According to rev-vdW-DF2, SnZnO$_2$ (tin zinc oxide) [P4mm] (external pressure of 6 GPa) has a mean atomic volume of 14.5 Å^3/atom.
At the PBE level, BaSnTi$_2$O$_6$ (barium tin titanium oxide) [Pmm2] shows a mass density of 4.892 g/cm3, a nearest-neighbor distance averaged over all atoms of 1.995 Å, a cell parameter a of 3.871 Å, a lattice parameter b of 7.627 Å, a lattice parameter c of 5.148 Å and a mean distance d$_{avg}$ of the 12 nearest atoms from the Sn site of 2.947 Å.
At the HSE06@PBE level, vacancy-ordered double perovskite rubidium hexachlorostannate [Fm-3m] shows a calculated lowest direct band-gap energy E$_{dir}$ of 3.797 eV. Measurements on it find an optical gap of 4.42 eV (powder, diffuse reflectance).
At the PBEsol level, zinc-blende hafnium carbide (external pressure of 4 GPa) shows a cell parameter a of 4.956 Å, a mass density of 10.39 g/cm3, a nearest-neighbor distance averaged over all atoms of 2.146 Å, a shortest Hf–X distance (X in the first shell) of 2.146 Å, a maximum first-shell bond length around hafnium of 2.146 Å and a (V − V$_0$)/V$_0$ of -2.299 %. Experiment gives HfC (Fm-3m) at ambient pressure a density of 12.65 g/cm³ (ceramic).
According to PBE, WMn$_2$Al intermetallic [Fm-3m] has an electronic density of states near the Fermi level (within about 0.2 eV) of 0.741 states/eV per atom, a mean magnitude of the group velocity on the Fermi surface of 2.314 10⁵ m/s, a spin polarisation of the electronic states near the Fermi level of -77.09 % and a largest local magnetic moment (spin contribution) of 0.613 Bohr magnetons.
According to GFN1-xTB (tight binding), ScB$_7$P$_8$ [P-6m2] (remark: doubtful: the gap is so narrow that the bands may be inverted) has a hole conductivity effective mass (directional harmonic mean) of 1.683 m₀.
At the HSE06+D3(BJ) level, Cd$_5$S$_3$SeTe [Imm2] (external pressure of 6 GPa) shows a calculated lowest direct band-gap energy E$_{dir}$ of 1.597 eV.
At the PBEsol level, cobalt monophosphide (CoP) [Pnma] shows a mean atomic volume of 11.1 Å^3/atom. Measurements on it find a volume of 11.66 Å³/atom (diffraction).
At the MACE-MPA-0 (machine-learned potential) level, SiGe [Pmc2$_1$] shows a formation enthalpy of 0.01 eV per atom.
At the PBEsol level, NbMo intermetallic [R-3m] (lattice fixed to that of WMo) shows an electronic density of states near the Fermi level (within about 0.2 eV) of 0.958 states/eV per atom.
At the PBE level, Pt4Ni2Ge3 [Amm2] shows a mean atomic volume of 14.9 Å^3/atom.
At the LDA level, molybdenum monoarsenide (MoAs) [I4$_1$md] shows a formation enthalpy of -0.27 eV per atom.
According to GFN1-xTB (tight binding), hexagonal diamond tin has a C$_{44}$ of 17.69 GPa.
At the PET-OMat-S (machine-learned potential) level, Ti4MoN3 [P63/mmc] shows a formation enthalpy of -1.34 eV per atom.
At the PBE level, V$_4$Ni$_4$B$_2$Si$_5$ [I4/mmm] shows a mean atomic volume of 11.5 Å^3/atom.
According to r2SCAN, Sc$_4$AlInN$_6$ (scandium aluminum indium nitride) [Pm] (remark: doubtful) has an average high-frequency dielectric constant of 8.044.
According to PBE+D3(BJ), Sb$_4$S$_3$Se$_3$ [Pm] (under uniaxial strain of +1% in the [010] direction) has a hole conductivity effective mass (directional harmonic mean) of 0.489 m₀, a ΔE vs. the undeformed cell of 0.524 meV per atom and a uniaxial stress (tension positive) of 0.689 GPa.
At the MACE-MPA-0 (machine-learned potential) level, NiAg$_3$ intermetallic [P4/mmm] (uniaxial strain ∥ [110]: -1.5%, transverse dimensions constant) shows a ΔE vs. the undeformed cell of 1.490 meV per atom and a uniaxial stress (tension positive) of -1.993 GPa.
At the SevenNet-l3i5+D3(BJ) (machine-learned potential) level, CsRbBr$_2$ (cesium rubidium bromide) [P4/mmm] shows a formation enthalpy of -1.97 eV per atom.
According to PBE, C2GaV [R3m] has a cell parameter a of 3.315 Å, a lattice parameter c of 15.68 Å, a mass density of 4.830 g/cm3 and a nearest-neighbor distance averaged over all atoms of 1.922 Å.
According to PBEsol, cubic cesium lead bromide [Pm-3m] (under uniaxial strain of +2% in the [110] direction) has a mean atomic volume of 40.9 Å^3/atom. As measured, unstrained CsPbBr3 (Pm-3m) has a volume of 40.45 Å³/atom (diffraction).
At the LDA level, MgCu2-type LuAl$_2$ shows an electronic density of states near the Fermi level (within about 0.2 eV) of 0.593 states/eV per atom.
At the GW (G₀W₀@PBE) level, ScCu$_2$AlO$_4$ (scandium copper aluminum oxide) [P2/m] shows a calculated bandgap of 3.04 eV.
According to WC, WMoGe$_2$Si$_2$ [Amm2] (remark: doubtful) has an electronic density of states near the Fermi level (within about 0.2 eV) of 0.159 states/eV per atom.
According to PBE, Co$_3$InN (cobalt indium nitride) [Pm-3m] (under uniaxial strain of +1% in the [111] direction) has a magnetization M of 0.58 μ_B/atom.
At the r2SCAN level, FeHfO3 [R-3] shows a calculated bandgap of 0.65 eV.
According to PBEsol, TaNbW$_2$As$_8$ (tantalum niobium tungsten arsenide) [Cm] (-2% biaxial strain parallel to (100)) has an electronic density of states near the Fermi level (within about 0.4 eV) of 0.317 states/eV per atom, a ΔE vs. the undeformed cell of 13.96 meV per atom and an avg. in-plane stress (+ = tension) of -6.589 GPa.
According to PET-OMAD-S (machine-learned potential), AgSbAsI [Pmc21] (remark: doubtful: it relaxed to a cell whose proportions differ from the given one's by over 8%) has a mean atomic volume of 26.8 Å^3/atom.
At the vdW-DF-cx level, ScAlN$_2$ (scandium aluminum nitride) [R-3m] (remark: without LO-TO splitting) shows a top zone-centre optical mode of 681 1/cm.
According to optB86b-vdW, ZrTiGe2 [Pmma] (remark: doubtful: it includes the strain energy of another functional's geometry) has a formation enthalpy of -0.56 eV per atom.
At the PBE level, FePtPdNi [Cmmm] (-0.75% biaxial strain in the (001) plane) shows a mean atomic volume of 13.6 Å^3/atom.
At the r2SCAN level, KHgSb (potassium mercury antimonide) [P6$_3$mc] shows a formation enthalpy of -0.37 eV per atom.